Calculated properties

Crystal & Symmetry & Method & Remark & Result & observed \\
\hline
palladium dioxide & P-3m1 & r²SCAN+U & - & volume 11.8 Å³/atom & - \\
HSTi & P-6m2 & r2SCAN meta-GGA & - & density 4.19 g/cm³; energy above competing phases 128 meV/atom; cohesive energy 4.30 eV/atom; states at Fermi level 0.65 per eV per atom & - \\
NiPd2 & P-3m1 & r2SCAN meta-GGA & - & bulk modulus 179 GPa & - \\
BSiTi & Pmmm & r2SCAN meta-GGA & - & density 4.31 g/cm³; cohesive energy 5.88 eV/atom; states at Fermi level 0.325 per eV per atom & - \\
Co4FeY & F-43m & r2SCAN meta-GGA & - & largest atomic moment 3.22 μB; magnetisation 1.30 T; size of the spin polarisation at Fermi level 77 %; lead of parallel spins over the best other order 157 meV per magnetic atom & - \\
TlSe-type thallium indium diselenide & - & optB86b-vdW & - & volume 28.0 Å³/atom & volume 27.90 Å³/atom (diffraction) \\
CuSi2 & P-3 & r2SCAN meta-GGA & - & density 3.93 g/cm³; energy above competing phases 84 meV/atom; cohesive energy 4.36 eV/atom; states at Fermi level 0.14 per eV per atom & - \\
NNb4P3 & R-3m & r²SCAN+rVV10 & - & volume 14.7 Å³/atom & - \\
Al2Be3Co2Rh4 & I4/mmm & r2SCAN meta-GGA & - & shear modulus 115 GPa; Young's modulus 292 GPa & - \\
LiV3O4 & P4122 & r²SCAN+U & - & shear modulus 99 GPa; Young's modulus 247 GPa & - \\
Fe3Pd2Rh3 & R-3m & r2SCAN meta-GGA & - & largest atomic moment 3.48 μB; size of the spin polarisation at Fermi level 74 % & - \\
Cl7CoFeHo & P-1 & r²SCAN+U+rVV10 & 4f moments left out; the magnetic order is undecided & largest atomic moment 3.60 μB; magnetisation 0.00 T; lead of parallel spins over the best other order -1 meV per magnetic atom & - \\
MgB2C2 & Pnnm & r2SCAN meta-GGA & - & density 2.53 g/cm³; energy above competing phases -113 meV/atom; cohesive energy 6.09 eV/atom & - \\
FeGa2O12Pr2ReSr2 & C2/c & HSE06 hybrid DFT & 4f levels left out & theoretical band gap 1.51 eV & - \\
La2Zn2BN3 & Immm & r2SCAN meta-GGA & - & density 5.90 g/cm³; energy above competing phases 75 meV/atom; cohesive energy 5.04 eV/atom; states at Fermi level 0.09 per eV per atom & - \\
In2SiTe5 & P21/c & r²SCAN+rVV10 & - & volume 35.0 Å³/atom & - \\